C4H17N2O12P3Zn2 (Pc): calculated and measured properties

Volume
- calculated, r2SCAN+rVV10: 8.96 Å³/atom
- experiment: 9.29 Å³/atom (295 K, diffraction)